{"formula": "InBr", "sg": "Cmcm", "xc": "HSE06+D3", "average volume per atom [Å3/atom]": 30.7, "experiment": "volume = 32.67 Å³/atom (diffraction)"}
{"formula": "V6O13", "sg": "C2/m", "xc": "r²SCANh", "average volume per atom [Å3/atom]": 11.3, "experiment": "volume = 11.49 Å³/atom (diffraction)"}
{"formula": "zinc blende HgSe", "xc": "r²SCAN+D3", "average volume per atom [Å3/atom]": 29.1, "experiment": "volume = 28.15 Å³/atom (diffraction)"}
{"formula": "Ca₄PrO(BO₃)₃", "sg": "Cm", "xc": "HSE06+D3", "average volume per atom [Å3/atom]": 12.5, "experiment": "volume = 13.05 Å³/atom (296 K, diffraction)"}
{"formula": "InPS₄", "sg": "I4̄", "xc": "PBE0", "average volume per atom [Å3/atom]": 25.3, "experiment": "volume = 23.87 Å³/atom (diffraction)"}
{"formula": "Tl₂S", "sg": "R3", "xc": "BEEF-vdW", "average volume per atom [Å3/atom]": 36.2, "experiment": "volume = 28.91 Å³/atom (diffraction)"}
{"formula": "KAsSe₂", "sg": "Cc", "xc": "MS2", "average volume per atom [Å3/atom]": 32.1, "experiment": "KAsSe2 (P1): volume = 30.79 Å³/atom (diffraction)"}
{"formula": "shandite Co₃Sn₂S₂", "xc": "vdW-DF-cx", "average volume per atom [Å3/atom]": 15.1, "experiment": "volume = 15.54 Å³/atom (diffraction)"}
{"formula": "Os₂Si₃", "sg": "Pbcn", "xc": "revTPSS", "average volume per atom [Å3/atom]": 13.8, "experiment": "volume = 13.74 Å³/atom (diffraction)"}
{"formula": "euclase (BeAlSiO₄(OH))", "xc": "revPBE", "average volume per atom [Å3/atom]": 9.1, "experiment": "volume = 8.67 Å³/atom (diffraction)"}
{"formula": "alpha-BiNbO₄", "xc": "r²SCAN+D4", "average volume per atom [Å3/atom]": 13.8, "experiment": "volume = 13.83 Å³/atom (diffraction)"}
{"formula": "CdCl2-type NiCl2", "sg": "R-3m", "xc": "RPBE", "remark": "it relaxed far from the starting structure", "average volume per atom [Å3/atom]": 26.3, "experiment": "volume = 20.31 Å³/atom (diffraction)"}